First-principles data

Within HSE06, Cl4 N1 Re1 (I4) (remark: doubtful) is found to have a computed widest DOS gap near the Fermi level E_F of 1.759 eV.
Br_Te (site 2 of 4) in Ge4 S1 Sn1 Te4 (R3m) (x_Br = 25%) was studied in rVV10, where its computed widest DOS gap near the Fermi level E_F equals 0.610 eV and its computed electronic gap between occupied and empty levels equals 0.000 eV.
Within PBEsol, Hg1 Na2 O2 (I4/mmm) is found to have a computed widest DOS gap near the Fermi level E_F of 1.605 eV and a computed electronic gap between occupied and empty levels of 1.605 eV.
Within GFN1-xTB (tight binding), N_C (site 1 of 3) in C5 Si4 Sn1 (I-4m2) (1 in every 25 substituted) is found to have a computed widest DOS gap near the Fermi level E_F of 1.864 eV and a computed electronic gap between occupied and empty levels of 0.000 eV.
Br_Se (site 1 of 5) in Ga2 In6 S3 Se5 (Pm) (x_Br = 20%) was studied in PBE0, where its computed widest DOS gap near the Fermi level E_F equals 0.657 eV and its computed electronic gap between occupied and empty levels equals 0.000 eV.
A neutral S vacancy (site 2 of 2) in Pb3S2Se (P-3m1) (36-atom cell) was studied in HSE06, where its computed widest DOS gap near the Fermi level E_F equals 0.479 eV and its computed electronic gap between occupied and empty levels equals 0.479 eV.
S_N (site 2 of 8) in Ge5 N8 Si1 (Pm) (1 in every 16 substituted) was studied in PBE, where its computed widest DOS gap near the Fermi level E_F equals 1.653 eV and its computed electronic gap between occupied and empty levels equals 0.000 eV.
Se substituting for As in K2GeAs2 (Ibam) (12.5% Se) was studied in PBE+D3, where its computed widest DOS gap near the Fermi level E_F equals 0.549 eV and its computed electronic gap between occupied and empty levels equals 0.000 eV.
ScCu3In2O6 (C2/m) was studied in PBE0, where its computed widest DOS gap near the Fermi level E_F equals 3.083 eV and its computed electronic gap between occupied and empty levels equals 3.083 eV.
P substituting for Se in cubic Na3SbSe4 (I-43m) (1 in 16) was studied in PBE+D3(BJ), where its computed widest DOS gap near the Fermi level E_F equals 0.416 eV and its computed electronic gap between occupied and empty levels equals 0.000 eV.
Zn_In in In1 O7 Sc1 Si2 (C2) (1 in every 4 substituted) was studied in PBE0+D3(BJ)-ATM, where its computed widest DOS gap near the Fermi level E_F equals 5.074 eV, its computed electronic gap between occupied and empty levels equals 0.949 eV, its total magnetization of the cell equals 1 μB and its largest atomic spin magnetic moment equals 0.220 μB.
Mn_Al (site 2 of 2) in Al1 Ga1 N2 (P3m1) (doped with 12.5% manganese and biaxially strained by +2% in the (0001) plane) was studied in r2SCAN, where its computed widest DOS gap near the Fermi level E_F equals 1.103 eV and its computed electronic gap between occupied and empty levels equals 0.033 eV.
Mo1 O4 W1 (P-6m2) was studied in LDA, where its computed widest DOS gap near the Fermi level E_F equals 0.443 eV and its computed electronic gap between occupied and empty levels equals 0.443 eV.
6H-Ba4Ta2O9 (P6_3/m) was studied in r2SCAN, where its computed widest DOS gap near the Fermi level E_F equals 4.592 eV and its computed electronic gap between occupied and empty levels equals 4.592 eV.
Al1 As1 N2 O1 (Cc) was studied in PBE0, where its computed widest DOS gap near the Fermi level E_F equals 5.576 eV and its computed electronic gap between occupied and empty levels equals 5.576 eV.
A two-dimensional (2D) nanosheet of Mo1 S1 Te1 was studied in HSE06, where its computed widest DOS gap near the Fermi level E_F equals 1.552 eV and its computed electronic gap between occupied and empty levels equals 1.552 eV.
Within HSEsol, neutral Va_C (site 3 of 6) in C3 Si2 (R3m) (40-site supercell) is found to have a computed widest DOS gap near the Fermi level E_F of 1.469 eV and a computed electronic gap between occupied and empty levels of 1.469 eV.
Within HSE06@PBE, neutral Va_Si in Ge1 S2 Se2 Si1 (C2) (30-site supercell) is found to have a computed widest DOS gap near the Fermi level E_F of 1.599 eV and a computed electronic gap between occupied and empty levels of 1.599 eV.
Within PBE+D3, Ge3 N8 Si3 (Pm) is found to have a computed widest DOS gap near the Fermi level E_F of 3.492 eV and a computed electronic gap between occupied and empty levels of 3.492 eV.
Within PBE, neutral Va_Te (3-fold site) in a sheet of Sb2 Te3 (35-site supercell) (remark: doubtful) is found to have a computed widest DOS gap near the Fermi level E_F of 0.294 eV.
Sb_Se in Ge2 Se1 Sn1 Te2 (P3m1) (1 in every 4 substituted) was studied in WC, where its computed widest DOS gap near the Fermi level E_F equals 0.269 eV and its computed electronic gap between occupied and empty levels equals 0.000 eV.
Within PBE, CdZnS2 (P3m1) is found to have a computed widest DOS gap near the Fermi level E_F of 1.434 eV and a computed electronic gap between occupied and empty levels of 1.434 eV.
Ga4 Se1 Te3 (P3m1) was studied in HSEsol, where its computed widest DOS gap near the Fermi level E_F equals 0.987 eV and its computed electronic gap between occupied and empty levels equals 0.987 eV.
Neutral Va_Mg (site 1 of 2) in Ca1 H8 Mg3 (Immm) (24-site supercell) was studied in HSEsol, where its computed widest DOS gap near the Fermi level E_F equals 1.406 eV and its computed electronic gap between occupied and empty levels equals 1.406 eV.
Cl_O (site 1 of 6) in Mg1 O2 Zn1 (P3m1) (x_Cl = 16.7%) was studied in r2SCAN, where its computed widest DOS gap near the Fermi level E_F equals 0.854 eV and its computed electronic gap between occupied and empty levels equals 0.000 eV. In experiments on Mg0.5Zn0.5O (alloy), the band gap is 4.5 eV (film, metastable solid solution).
Sc_Al (site 4 of 4) in Al2 Ga1 N3 (P3m1) (x_Sc = 25%) was studied in PBE, where its computed widest DOS gap near the Fermi level E_F equals 2.827 eV and its computed electronic gap between occupied and empty levels equals 2.827 eV. When Al2 Ga1 N3 (alloy, P63mc) is measured, the band gap is 4.87 eV (film, optical transmittance and reflectance).
In2 N1 P1 (P3m1) was studied in HSE06, where its computed widest DOS gap near the Fermi level E_F equals 0.318 eV and its computed electronic gap between occupied and empty levels equals 0.318 eV.
Within HSE06@PBE, O2 Si1 (Ima2) is found to have a computed widest DOS gap near the Fermi level E_F of 7.444 eV and a computed electronic gap between occupied and empty levels of 7.444 eV. As measured, O2 Si1 (amorphous) has a band gap of 8.9 eV (approximate).
Neutral Va_La in H6 K1 La1 Zn1 (P3m1) (54-site supercell) was studied in r2SCAN, where its computed widest DOS gap near the Fermi level E_F equals 1.935 eV and its computed electronic gap between occupied and empty levels equals 0.000 eV.
Neutral Va_Ga (site 2 of 6) in Ga6 N5 P1 (Cm) (24-site supercell) was studied in rSCAN (remark: doubtful: the moment doesn't fit the electron count, so bands are partly filled on this k-mesh), where its computed widest DOS gap near the Fermi level E_F equals 0.530 eV and its computed electronic gap between occupied and empty levels equals 0.000 eV.
Within HSE06, La2 O6 Ti1 Zn1 (R-3) is found to have a computed widest DOS gap near the Fermi level E_F of 4.832 eV and a computed electronic gap between occupied and empty levels of 4.832 eV. Experiment gives La2 O6 Ti1 Zn1 (P21/c) a band gap of 3.9 eV (powder, diffuse reflectance).
Within PBEsol, neutral Li_i in β-Ge3N4 (P6_3/m) (28-site supercell) is found to have a computed widest DOS gap near the Fermi level E_F of 2.086 eV and a computed electronic gap between occupied and empty levels of 0.000 eV.